Computed values

| Compound | Symmetry | System | Theory | Result | experiment |
|---|---|---|---|---|---|
| Na₂BrI | R3̄m | - | DFT (PBEsol) | polycrystalline shear modulus in the Voigt-Reuss-Hill approximation 10.60 GPa; polycrystalline Young's modulus (Hill) 26.96 GPa; total energy with respect to the Imma structure -5.97 meV/atom; isotropic Poisson ratio (VRH) 0.271; longitudinal acoustic velocity (polycrystalline average) 3.067 km/s | - |
| YAG (Al₅Y₃O₁₂) | Ia3̄d | - | hybrid DFT (HSE06) | calculated minimum direct band gap 6.274 eV | band gap = 8.0 eV |
| Ge₉Si₂C | P3m1 | - | MACE-MPA-0 (machine-learned potential) | heat of formation 0.21 eV/atom | - |
| Zn₃Hg₃S₄Se₂ | P3m1 | +1.5% uniaxial strain along [11-20] | DFT (r2SCAN) | energy relative to the unstrained structure 0.805 meV/atom; longitudinal stress in uniaxial tension (+) or compression (−) 0.763 GPa | - |